{"formula": "ordered Mg0.5Zn0.5GeO3", "sg": "No. 146", "xc": "PBEsol", "remark": "without LO-TO splitting", "ω_max(Γ) [cm⁻¹]": 681}
{"formula": "ordered NbAs0.5P0.5", "sg": "No. 44", "case": "uniaxial strain ε = +0.5% along [100]", "xc": "MACE-MPA-0 (machine-learned potential)", "remark": "without LO-TO splitting", "ω_max(Γ) [cm⁻¹]": 288}
{"formula": "willemite-II N4Si3", "xc": "PBE", "remark": "without LO-TO splitting", "ω_max(Γ) [cm⁻¹]": 906, "observed": "N4Si3 (P63/m): highest zone-centre phonon 1047 cm⁻¹ (Raman)"}
{"formula": "Li2MgPb", "sg": "Fm-3m", "xc": "PBE", "remark": "without LO-TO splitting", "ω_max(Γ) [cm⁻¹]": 306}
{"formula": "Cd2PbSSe2", "sg": "No. 164", "xc": "PET-MAD-S 1.6 (machine-learned potential)", "remark": "without LO-TO splitting", "ω_max(Γ) [cm⁻¹]": 222}
{"formula": "CuAu-ordered In0.5Ga0.5P", "sg": "No. 115", "xc": "PET-OMAD-S+D3(BJ) (machine-learned potential)", "remark": "without LO-TO splitting", "ω_max(Γ) [cm⁻¹]": 345, "observed": "In0.5Ga0.5P (alloy, F-43m): highest zone-centre phonon 372 cm⁻¹ (infrared transmission)"}
{"formula": "Sb2SeTe2", "case": "two-dimensional (2D) nanosheet, biaxial in-plane strain ε = +1%", "xc": "PET-OMat-S (machine-learned potential)", "remark": "without LO-TO splitting", "ω_max(Γ) [cm⁻¹]": 169}
{"formula": "O3SnSr", "sg": "No. 74", "xc": "rigid-ion Morse (force field)", "remark": "without LO-TO splitting", "ω_max(Γ) [cm⁻¹]": 859}